First-principles data

optB86b-vdW gives Pb2SiAs [#164] a net spin moment of 0.00 μB per atom.
r²SCAN gives the (110) TaAl2LiN4 surface [#31] a valence band maximum below the vacuum level of 5.59 eV.
HSE gives Mg6ZrS8 [P-3m1] a highest Γ-point phonon frequency without LO–TO splitting (HSE06) of 406 1/cm, an IR intensity of the strongest mode (HSE06) of 3169 km/mol per formula unit, a HSE06 total integrated infrared absorption intensity per unit volume of 35.07 km/mol per Å³, a HSE06-calculated ratio of the strongest infrared line's strength to the summed strength of all lines of 32 % and a position of the strongest IR peak (HSE06) of 266 1/cm.
a model fitted to full electron-phonon transport (PBEsol, on bands fitted to HSE06's, with spin-orbit coupling) predicts that ZrCoAs [F-43m] (carriers: holes) has an optimal orientation-averaged p-type S²σ from a model fitted to full e-ph matrix elements of 49 μW/(cm K²).
r²SCAN gives Nb2GeSi2As [#99] a theoretical density of 6.67 g/cc, a formation energy with respect to competing phases of 10 meV atom⁻¹, an energy of cohesion of 5.34 eV/atom and an electronic DOS g(E_F) of 0.27 per eV per atom.
r²SCAN gives CdBi2O4 [#135] a net spin moment of 0.00 μB per atom.
HSE gives PdLi2C6 [#166] a static ε_r of 6.4.
r2SCANh gives TiKOF3 [#40] a static ε_r of 7.1.
HSE predicts that Ru4MoNb3Li3Ge4 [#160] has a formation enthalpy of -0.51 eV/atom.
r2SCAN+U predicts that TiCuGdLaO6 [#11] has a largest atomic magnetic moment of 6.86 Bohr magnetons, a net magnetization of 0.00 T and an energy change from FM to the most stable non-FM ordering of -26 meV per magnetic atom.
r²SCAN predicts that SrTcO3 [Pm-3m] has a largest atomic magnetic moment of 1.46 Bohr magnetons, a net magnetization of 0.00 T and an energy change from FM to the most stable non-FM ordering of -440 meV per magnetic atom. Experiment gives SrTcO3 (perovskite, Pnma) an ordered moment of 1.9 μB (powder, for Tc, earlier experiment).
HSE predicts that LiNaKP7 [#61] has a theoretical minimum direct band gap of 3.09 eV.
r²SCAN gives ScCrB2O6 [#148] an elastic shear modulus of 101 GPa and a Young's modulus of 257 GPa.
r2SCAN+rVV10 gives magnesium polonide [#194] a theoretical density of 6.81 g/cc, a formation energy with respect to competing phases of 22 meV atom⁻¹ and an energy of cohesion of 2.84 eV/atom. In the lab, MgPo (NiAs type, P63/mmc) shows a density of 6.7 g/cm³ (calculated from lattice parameters).
r2SCAN+rVV10 gives the (10-10) Mo3TlTe3 surface [#176] a γ_surf of 0.28 J/m2.
r²SCAN predicts that thallium trifluoride [#167] has a formation enthalpy of -1.97 eV/atom. As measured, TlF3 (orthorhombic, Pnma) has a formation enthalpy of -1.48 eV/atom.
perturbation theory (r2SCAN) gives Cd3Se2S [#9] an optical dielectric constant (AMSET input) of 6.2.
Boltzmann equation in the hybrid HSE06, with Ag's mass set to 197 predicts that NiAgCs2O4 [#38] (temperature: 300, mass of: Ag, mass: 197.0) has an average fractional linewidth Γ/ω at T = 300 K from the HSE06 phonon BTE with a fictitious mass for one atomic species of 4.86 %, a relative coherence contribution to the lattice thermal conductivity at 300 K (BTE, HSE06, mass of one element modified) of 7.52 %, a 4ph share of the total scattering rate of heat-carrying phonons at 300 K (HSE06 phonon BTE, mass substitution on one element) of 23.3 % and a Λ_50% of κ_L accumulation (300 K, BTE, HSE06, one element's mass changed) of 6.8 nm.
r2SCAN+U+rVV10 predicts that CrNi6O8 [#225] has a bulk modulus K of 188 GPa.
r²SCAN gives the (100) half-Heusler BiPdSc surface a γ_surf of 1.09 J/m2.
r2SCAN+rVV10 predicts that the (102) surface of TlAgTe2 [I-42d] has a γ_surf of 0.37 J/m2.
HSE predicts that LaCuTeSe [P21/c] has a theoretical electronic band gap of 1.02 eV.
GGA-PBEsol gives the (0001) Ir3Hf5B surface [#193] an E_vac − E_F of 3.65 eV.
r2SCAN+rVV10 gives HgGeSe [P21/m] a mean atomic volume of 24.3 Å³/atom.